First-principles data

According to PET-OMat-S (machine-learned potential), Ru3NiSi4 in R3, #146 (remark: without LO-TO splitting) has a highest zone-center phonon of 418 cm-1.
According to WC, Ta2Nb2Si3Ge in Pm, #6 (+1.5% (001) biaxial strain, out-of-plane dimension fixed) has a density of states within about 0.2 eV of the Fermi level of 0.428 states/eV per atom.
According to PET-OMat-S (machine-learned potential), Zr3Si3N8 in R3, #146 (+1.2% (0001) biaxial strain) has an energy relative to the unstrained cell of 2.514 meV/atom and a mean in-plane stress, positive in tension of 2.713 GPa.
According to DFT (LDA), HgInGaSe4 in Aem2 (at 0.5 GPa) has a calculated smallest direct gap of 0.209 eV.
According to MACE-MPA-0 (machine-learned potential), Al2O2Se in I4/mmm has a volume of 12.5 Å³/atom.
At the DFT (LDA) level, Sb4SeTe5 in P1 (+1% biaxial strain in the (010) plane, other dimensions held) shows an energy relative to the unstrained cell of 1.714 meV/atom and a mean in-plane stress, positive in tension of 0.872 GPa.
At the MACE-MPA-0 (machine-learned potential) level, silver(I) telluride in I4/mmm, #139 shows a volume of 25.4 Å³/atom. In experiments on Ag2Te (P21/c), the volume is 22.58 Å³/atom (295 K, diffraction).
At the DFT-PBE level, MnWSb2 in P-3m1 (at 4.5 GPa) shows a change in volume of -6.867 %.